DFT results

1. ZrTiP2Cl2, Bi substituting for Ti in a sheet, 1 in 6: MACE-MPA-0 (machine-learned potential) substitution energy E_sub 1.86 eV
2. GeP [C2/m], sheet, 1 layer: PBE0@PBE theoretical energy band gap 2.98 eV [lab value: bulk GeP (C2/m): band gap 0.9 eV]
3. 3R-MoSe2, atomically thin sheet, 3-layer stack: DFT-r2SCAN hole effective mass (harmonic mean over directions) 0.902 m0
4. MgO [Fm-3m]: rSCAN longitudinal wave speed c_L in a polycrystal 9.928 km s⁻¹, polycrystalline shear wave velocity 6.196 km s⁻¹, Debye temperature from elastic constants 971.1 K [lab value: longitudinal speed of sound 9.692 km/s, transverse speed of sound 6.04 km/s (rock salt, 293 K, Hill average of single-crystal constants, resonance), Debye temperature 941 K]
5. Sb2Se2Te [R3m], sheet, 1 layer: PBEsol+D3(BJ) theoretical energy band gap 0.65 eV
6. tetragonal Zr2GaBiTe2 [P-4m2, No. 115], neutral Ga-site vacancy, supercell size: 24 atoms, reference: pure elements: DFT-PBEsol formation energy E_f 0.65 eV
7. YAlO3 [R32]: PBE0 theoretical largest energy gap near the Fermi level 6.611 eV, theoretical energy separation between the highest filled and lowest empty states 6.611 eV
8. monoclinic HfZrO4 [P21, No. 4]: HSE06@PBE theoretical lowest direct band-gap energy E_dir 5.702 eV
9. monoclinic In2Al2BAs5 [Cm, No. 8], (010) facet, thickness t = 4.0 Å: DFT-PBEsol CBM depth below vacuum 3.86 eV
10. monoclinic Mg2C2O3Se3 [C2, No. 5]: HSE06@PBE theoretical largest energy gap near the Fermi level 3.354 eV, theoretical energy separation between the highest filled and lowest empty states 3.354 eV
11. tetragonal CdZnO2 [P-4m2, No. 115], neutral interstitial Cu atom, supercell size: 32 atoms, reference: pure elements: DFT-r2SCAN (remark: doubtful: it includes the strain energy of another functional's geometry) formation energy E_f 1.23 eV
12. TiMoCo2Si2 [Pmc21], (010) surface, 6.9 Å film: DFT-PBEsol average nearest-neighbor distance 2.344 Å, vertical distance between the film's topmost and bottommost nuclei 5.508 Å, minimum interatomic distance 2.244 Å
13. hexagonal CsNiCl3 [P63/mmc, No. 194]: DFT-PBE cell volume per atom 28.2 A^3/atom [lab value: volume 25.93 Å³/atom (100 K, diffraction)]
14. orthorhombic TiTaSiGe [Pmmn, No. 59], (100) facet, thickness t = 3.6 Å: MACE-MPA-0 (machine-learned potential) E_surf 1.75 J m⁻²
15. trigonal Hf2ZrCN2 [P3m1, No. 156], substitutional Bi on the Hf site (next to 3 C and 3 N), 1 out of 8: DFT-PBE DOS within ~0.4 eV of E_F 0.263 states/eV per atom
16. rhombohedral LaYGeI2 [R3m, No. 160], atomically thin sheet, 1 monolayer: DFT (LDA) (remark: doubtful) ionization potential 4.98 eV